Simulation summary

PtNiHf$_{6}$ [Pm$\bar{3}$]
functional: HSE06
incompressibility: 135 GPa

Sr$_{2}$CN$_{2}$F$_{2}$ [P$\bar{3}$m1]
functional: HSE06
calculated minimum direct energy gap: 4.947 eV

InCu$_{6}$Cd [P$\bar{6}$m2]
functional: PBEsol
lowest q = 0 optical phonon frequency ν$_{opt}$ (minus sign if imaginary): 77.84 1/cm
basal-plane ρ$_{e}$-ph at room temperature: 6.098 μΩ cm
phonon-induced electrical resistivity in the c direction at room temperature: 4.022 μΩ cm
λ: 0.266
300 K electron mean free path: 18.80 nm

zinc diphosphide (ZnP$_{2}$) [Pna2$_{1}$]
functional: vdW-DF-C09
hole effective mass (harmonic mean over directions): 0.390 m_0
expt.: ZnP2 (P21/c): hole mass = 4.27 m_e (along a, exciton reflectivity and transmission spectra)